Calculated properties

According to DFT (r2SCAN), C1 Ge2 Si1 [P3m1] (at 8 GPa) has a volume per atom of 16.5 Å³ per atom.

According to revTPSS, ferrite (elemental iron) has a volume per atom of 10.9 Å³ per atom. Measurements on it find a volume of 11.64 Å³/atom (10 K, diffraction).

At the PET-OMAD-S (machine-learned potential) level, In4Al2N5P [Cm] (+3.6% biaxial strain in the (001) plane) shows a volume per atom of 15.7 Å³ per atom.

According to DFT-PBEsol, Ge2 Si1 Sn1 [I-42d] (-1.5% biaxial strain in the (001) plane) has a theoretical bandgap of 0.36 eV.